DFT results

PbClBr (Pnma), Sn-on-Pb substitution (SnPb), sublattice concentration 1/8 by GGA-PBEsol → theoretical widest gap near the Fermi level 3.028 eV, theoretical gap between filled and empty levels 3.028 eV
Zn2SSe (Pmc21), neutral missing Se atom (VSe) (site 2 of 2), 32-site supercell, all Δμ = 0 relative to the elemental phases by PBEsol+D3(BJ) (remark: doubtful: it includes the strain energy of another functional's geometry) → defect formation energy 3.50 eV
Cu3AsS4 (Pmn21), I-on-S substitution (IS) (site 2 of 3), sublattice concentration 1/16 by HSE → theoretical widest gap near the Fermi level 1.067 eV, theoretical gap between filled and empty levels 0.000 eV; vs experimental value: undoped Cu3AsS4 (Pmn21): band gap 1.24 eV
scandium zirconium nitride ScZrN2 (R-3m), (11-20) facet, 11.2 Å thick layer by GGA-PBEsol (remark: doubtful) → density of states within about 0.2 eV of the Fermi level 0.311 states/eV per atom
yttrium manganese arsenide Y6MnAs2 (P-62m), (10-10) facet, 20.2 Å thick layer by PBEsol+DMFT → largest lasting moment of a d shell in the paramagnet 1.835 μB, largest instantaneous moment of a d shell 2.808 μB, mass enhancement of the quasiparticles 1.365
B3PAsSb (Cm), (010) facet, 8.5 Å thick layer by PBEsol+D3(BJ) → theoretical smallest direct gap 0.736 eV
NaBTiO4 (I-4) by MACE-MPA-0 (machine-learned potential) → energy of formation -2.74 eV/atom
Zr3SiO8 (I-42m), N-on-O substitution (NO) (4-fold site), sublattice concentration 1/32 by GGA-PBEsol → net spin moment of the cell 1 μB, largest spin moment on one atom 0.482 μB